DFT results

crystal & symmetry & case & method & remark & result & experiment \\
\hline
CuScSi(10-10) & P-62m, #189 & 11.0 Å film & PBEsol & - & surface energy 2.03 J m⁻² & - \\
Pt$_4$S$_3$Te$_5$ & P3m1, #156 & - & rVV10 & - & DOS near E$_F$ (about ±0.4 eV) 0.356 states/eV per atom; ΔH$_{mix}$ relative to PtS$_2$ (P-3m1) and PtTe$_2$ (P-3m1) 46.97 meV per atom & - \\
NbO$_8$Ti$_3$ & Cmmm, #65 & neutral $\mathrm{V_{O}}$ center (site 3 of 3), 24-atom cell, from the pure elements & r²SCAN & - & defect formation energy 5.97 eV & - \\
CoIr & P4/mmm, #123 & - & LDA & doubtful: it includes the strain energy of another functional's geometry & enthalpy of mixing ΔH$_{mix}$ with respect to pure Fm-3m iridium and Fm-3m cobalt 13.79 meV per atom & - \\
Ge$_3$SiSn$_2$ & P3m1, #156 & neutral $\mathrm{Sn_{i}}$ center, 24-atom cell & PBE+D3(BJ) & - & DOS near E$_F$ (about ±0.4 eV) 0.184 states/eV per atom & - \\
RhTaTe$_4$ & - & sheet & RPBE & - & work function Φ 4.38 eV & - \\
AgC$_4$Li$_3$Mg$_2$O$_{12}$ & P1, #1 & - & PBE & doubtful & hole conductivity effective mass (directional harmonic mean) 7.369 m_e & - \\
Cs2SiAs2 & Ibam & neutral Li interstitial, 30-atom cell, from the pure elements & LDA & doubtful: it includes the strain energy of another functional's geometry & defect formation energy 0.64 eV & - \\
CdHgS2 & - & (11-20) film, about 8 Å thick ({110} on the underlying cubic axes), with Se for the outermost S & PBE & - & mean nearest-neighbor separation 2.543 Å; vertical distance between the top and bottom atoms 7.182 Å; nearest-neighbor distance between a substituted site and the rest of the film 2.601 Å & - \\
Pb$_2$Se$_3$Sn & P-3m1, #164 & neutral $\mathrm{V_{Pb}}$ center, 24-atom cell, from the pure elements & r²SCAN & - & defect formation energy 1.39 eV & - \\
In2O3 & P3121 & (0001) surface, 4.9 Å film & PBEsol & - & mean nearest-neighbor separation 2.030 Å; separation of the film's two opposite outermost atomic planes 4.458 Å; shortest interatomic distance d$_{min}$ 1.972 Å & - \\
Sn2GeTe6 & - & sheet & r²SCAN & - & formation enthalpy -0.01 eV/atom & - \\
As$_2$Se$_3$ & - & neutral $\mathrm{V_{Se}}$ center (site 1 of 3) in a sheet, 30-atom cell & r²SCAN & doubtful & ionisation energy 5.53 eV & - \\
MoS$_4$W & Cm, #8 & sheet, 3 layers & LDA & doubtful & ionisation energy 5.33 eV & - \\
4H-S$_2$Sn & P6$_3$mc, #186 & sheet, 2 layers & GLLB-SC & - & calculated electronic band gap 2.62 eV & bulk S2Sn (4-layer polytype, P63mc): band gap = 2.22 eV (optical absorption) \\
Ga$_6$S$_2$SeTe$_3$ & - & sheet & HSE06@PBE & doubtful: the step to a band edge, which was taken from another method's bands, may not hold here & ionisation energy 6.06 eV & - \\